Calculated properties

formula & space group & system & theory & remark & volume per atom [Å^3/atom] & experiment \\
\hline
CuGe & P6/mmm & - & optB88-vdW & - & 17.0 & - \\
TiGeO₄ & Cmmm, no. 65 & +1.6% biaxial strain in the (001) plane & rigid-ion Morse (force field) & - & 10.1 & - \\
europium sulfide (EuS) & Fm-3m, no. 225 & - & DFT-PBEsol & - & 23.3 & volume = 26.58 Å³/atom (diffraction) \\
Ba₂HfTiO₆ & Fm-3m, no. 225 & - & PET-OMAD-S (machine-learned potential) & doubtful: the cells may differ in a second way, such as a distortion that only some of them made, so their differences needn't come from the stated change & 13.4 & - \\
Cr2MoN3 & Immm & - & MACE-MPA-0 (machine-learned potential) & - & 9.1 & - \\
Zr₃CN & R3c, no. 161 & +2% biaxial strain in the (0001) plane & PET-OMat-S (machine-learned potential) & - & 15.4 & - \\
MnFe₂Ni₃ & Pmmm, no. 47 & +0.75% biaxial strain in the (100) plane & PET-OMat-S (machine-learned potential) & - & 11.5 & - \\
hafnium silicate (HfSiO₄) & F-43m, no. 216 & - & MS2 & - & 23.3 & HfSiO4 (I41/amd): volume = 10.73 Å³/atom (diffraction) \\
chromium(II) fluoride (CrF₂) & P4₂/mnm, no. 136 & - & PET-OMat-S (machine-learned potential) & not the ground state & 13.4 & CrF2 (P21/c): volume = 12.96 Å³/atom (diffraction) \\
tungsten triselenide (WSe₃) & Pbca, no. 61 & - & DFT-PBE & - & 33.4 & - \\
SnBi & I-4m2, no. 119 & +1.2% biaxial strain in the (100) plane & PET-OMat-S (machine-learned potential) & - & 31.9 & - \\
ordered CdS₀.₅Se₀.₅ & Cm, no. 8 & - & DFT-PBEsol & - & 26.5 & - \\
Hf2Rh3Zn3 & P4mm & +1.5% biaxial strain in the (001) plane & DFT-PBE & - & 16.1 & - \\
BiIn₂SbTe₆ & R3m, no. 160 & -1% biaxial strain in the (001) plane & PBE+D3(BJ) & - & 31.2 & - \\
platinum disulfide (PtS₂) & Pa-3, no. 205 & - & optB88-vdW & - & 17.3 & PtS2 (P-3m1): volume = 18.26 Å³/atom (diffraction) \\
In₂AlGaSe₆ & Cm, no. 8 & - & DFT-PBE & - & 25.4 & - \\